Pt$_2$Ni (001) (I4/mmm, #139), t$_{film}$ = 16.5 Å by DFT-PBEsol (remark: doubtful) -> magnetocrystalline anisotropy (positive for an easy axis) 0.102 meV/atom, magnetocrystalline anisotropy per area of the film (positive for an easy axis) 1.988 mJ/m²
MnCrPt6 (P4/mmm) by DFT-PBEsol (remark: doubtful) -> magnetocrystalline anisotropy (positive for an easy axis) 0.100 meV/atom, magnetocrystalline anisotropy per volume (positive for an easy axis) 1.111 MJ/m³
FePt$_2$ (I4/mmm, #139) by WC (remark: doubtful) -> magnetocrystalline anisotropy (positive for an easy axis) 1.098 meV/atom, magnetocrystalline anisotropy per volume (positive for an easy axis) 12.61 MJ/m³
V$_2$CoOs (P4/mmm, #123) by DFT (LDA) (remark: doubtful) -> magnetocrystalline anisotropy (positive for an easy axis) 0.008 meV/atom, magnetocrystalline anisotropy per volume (positive for an easy axis) 0.104 MJ/m³
Y$_2$FeAl$_6$ (Fm$\bar{3}$m, #225) by DFT-PBEsol -> magnetocrystalline anisotropy (positive for an easy axis) 0.000 meV/atom, magnetocrystalline anisotropy per volume (positive for an easy axis) 0.000 MJ/m³
Fe5Co2Rh (I4/mmm) by DFT (LDA) -> magnetocrystalline anisotropy (positive for an easy axis) -0.002 meV/atom, magnetocrystalline anisotropy per volume (positive for an easy axis) -0.028 MJ/m³, orbital moment of the most magnetic element 0.063 μB, energy of mixing from Fe5Rh3 and Fe5Co3 in the Im-3m structure 23.52 meV/atom, Poisson's ratio (Hill average) 0.310, longitudinal speed of sound in a polycrystal 6.352 km/s
fct CoPt by DFT-PBEsol (remark: doubtful) -> magnetocrystalline anisotropy (positive for an easy axis) 0.694 meV/atom, magnetocrystalline anisotropy per volume (positive for an easy axis) 8.611 MJ/m³; vs measured: magnetic anisotropy constant = 4.9 MJ/m³
NiAu (001) (P4/nmm, #129), t$_{film}$ = 13.9 Å by DFT-PBEsol (remark: doubtful) -> magnetocrystalline anisotropy (positive for an easy axis) 0.177 meV/atom, magnetocrystalline anisotropy per area of the film (positive for an easy axis) 2.865 mJ/m²
L12 PtNi$_3$ (111) (Pm$\bar{3}$m, #221), t$_{film}$ = 4.2 Å by DFT-PBEsol (remark: doubtful) -> magnetocrystalline anisotropy (positive for an easy axis) -0.310 meV/atom, magnetocrystalline anisotropy per area of the film (positive for an easy axis) -1.772 mJ/m²
MnAu$_5$In (P4/mmm, #123) by DFT-PBEsol (remark: doubtful) -> magnetocrystalline anisotropy (positive for an easy axis) -0.009 meV/atom, magnetocrystalline anisotropy per volume (positive for an easy axis) -0.076 MJ/m³
Fe4Ir4Mn4Al3Ga (P-43m) by DFT (LDA) (remark: doubtful) -> magnetocrystalline anisotropy (positive for an easy axis) 0.000 meV/atom, magnetocrystalline anisotropy per volume (positive for an easy axis) 0.000 MJ/m³, orbital moment of the most magnetic element -0.042 μB, energy of mixing from FeIrMnGa and FeIrMnAl in the F-43m structure -1.099 meV/atom
CrAl$_3$ (0001) (P6$_3$/mmc, #194), t$_{film}$ = 9.1 Å by DFT (LDA) (remark: doubtful) -> magnetocrystalline anisotropy (positive for an easy axis) 0.019 meV/atom, magnetocrystalline anisotropy per area of the film (positive for an easy axis) 0.195 mJ/m², orbital moment of the most magnetic element 0.001 μB